First-principles data

(010) double perovskite Sr2YTaO6 surface, d_slab = 8.8 Å
functional: DFT-r2SCAN
ionisation energy: 5.78 eV

HfAuCu4 intermetallic [F-43m], neutral Au-site vacancy, 24-atom supercell, elemental reference states
functional: DFT-r2SCAN
defect formation enthalpy ΔHf: 2.79 eV

CuInTe2 [Pmn21], (100) surface, 11.0 Å film
functional: DFT-PBEsol
surface energy: 0.33 J/m^2

(10-10) Pb2CdSTe2 surface [P-3m1], d_slab = 11.3 Å
functional: MS1
CBM depth below vacuum: 4.19 eV

vanadium tin sulfide VSnS4 [Imma], (110) slab, d_slab = 4.9 Å
functional: PBEsol+DMFT
largest paramagnetic-state d-shell local moment at long times: 0.280 μ_B
highest instantaneous on-site magnetic moment of the d electrons: 1.777 μ_B
QP mass enhancement: 1.255

barium palladium chloride BaPdCl4 [Pbcn], Pd-site Ga, substituted fraction x = 1/4
functional: rVV10
net μ_spin per cell: 1.003 μ_B
maximum atom-resolved spin moment: 0.633 μ_B

Fe3Co2PtNi6 intermetallic [P3m1]
functional: DFT-PBEsol
enthalpy of formation: 0.04 eV atom⁻¹

Ge2Sn2Se3Te [Amm2]
functional: DFT (LDA)
mean atomic volume: 23.9 Å³ per atom

B11 TiAu [P4/nmm]
functional: DFT-r2SCAN
length of lattice vector a: 3.323 angstrom
cell parameter along the c axis: 6.097 angstrom
experiment: a = 3.335, c = 6.028 Å

calcium platinum oxide Ca2PtO4 [Cmmm]
functional: DFT-r2SCAN
length of lattice vector a: 6.782 angstrom
unit cell dimension b: 9.212 angstrom
cell parameter along the c axis: 3.229 angstrom

Na2CrO4 [I-42m]
functional: DD-RSH-CAM
theoretical largest eigenvalue gap in the neighborhood of the Fermi level: 7.840 eV
theoretical energy gap between occupied and unoccupied states: 7.840 eV

ZrVMoGa4 intermetallic [I-4m2]
functional: PET-OMat-S (machine-learned potential)
GH: 87.18 GPa
Young's modulus E in the Hill approximation: 215.7 GPa
maximum phonon frequency at Γ (simulation cell): 285.6 cm^-1
ZrV2Ga4–ZrMo2Ga4 mixing energy (I4/mmm endmembers as reference): -17.89 meV/atom
Poisson's ratio (Hill): 0.237
speed of sound (longitudinal, polycrystalline): 5.748 km s⁻¹

W2Mo2Se5Te3 [Pm], neutral Se-site vacancy (site 1 of 5), simulation box of 24 atoms
functional: DFT-r2SCAN
theoretical largest eigenvalue gap in the neighborhood of the Fermi level: 0.579 eV
theoretical energy gap between occupied and unoccupied states: 0.579 eV

Ga7AlTe4Se4 [P3m1], Ga-site Ge (site 5 of 7), substituted fraction x = 1/21
functional: r2SCAN+D3(BJ)
length of lattice vector a: 3.922 angstrom
cell parameter along the c axis: 33.00 angstrom
average nearest-neighbor distance at the 4-coordinate dopant site: 2.623 angstrom
relative change in volume per atom: -0.151 %

scandium aluminum oxide ScAlO3 [P21/m], (010) slab, d_slab = 8.1 Å
functional: DFT-HSE06
CBM depth below vacuum: 1.45 eV

zirconium niobium aluminum carbide ZrNbAlC [P-6m2], (11-20) slab, d_slab = 4.8 Å
functional: DFT (LDA)
DOS near EF (about ±0.2 eV): 0.636 states/eV per atom